AcOBr (space group #129) by r²SCAN+D3(BJ)-ATM → atomic volume 23 Å³ per atom [experiment: volume = 22.62 Å³/atom (diffraction)]
Ir2Pt(0001) slab (space group #164), 13.4 Å thin film by DFT-PBEsol → surface energy 3.0 J m-2